When GeSiN2O (Cm) (+3% biaxial strain in the (001) plane) is calculated with PET-OMat-S (machine-learned potential), the V/N is 13.7 Å³/atom.

We ran DFT-r2SCAN on Cd3ZnS4 (Cm) (-1.2% uniaxial strain along [100]) and found that its V/N is 23.8 Å³/atom.

When Cu2WS2Se2 (Fmm2) (+0.8% uniaxial strain along [010]) is calculated with PBE+D3(BJ), the V/N is 21.7 Å³/atom.

We ran PET-OMat-S (machine-learned potential) on Ti3Se4 (C2/m) and found that its V/N is 19.8 Å³/atom.

When Cr3AlB4 (No. 47) is calculated with DFT-PBEsol, the V/N is 8.5 Å³/atom. Measurements on it find a volume of 8.83 Å³/atom (diffraction).

When Al2NP (No. 156) (biaxially strained by +2% in the (0001) plane) is calculated with DFT-r2SCAN, the V/N is 15.4 Å³/atom.

We ran rigid-ion Morse (force field) on Ti3GeO8 (No. 65) (biaxially strained by +1.2% in the (010) plane) and found that its V/N is 10.4 Å³/atom.

We ran DFT-PBEsol on Cr3MoO12 (No. 107) and found that its V/N is 14.2 Å³/atom.

We ran DFT-PBEsol on V3CrO8 (No. 65) (biaxially strained by +1% in the (001) plane) and found that its V/N is 9.7 Å³/atom.

When ordered In0.25Al0.75P0.5As0.5 (No. 6) (biaxially strained by +1.6% in the (001) plane) is calculated with GFN1-xTB (tight binding), the V/N is 23.0 Å³/atom.

We ran MACE-MPA-0 (machine-learned potential) on Sr2TiNbO6 (No. 123) (at a pressure of 2 GPa) and found that its V/N is 12.8 Å³/atom.

We ran PET-OMat-S (machine-learned potential) on Mg3HgSTe3 (P3m1) and found that its V/N is 32.0 Å³/atom.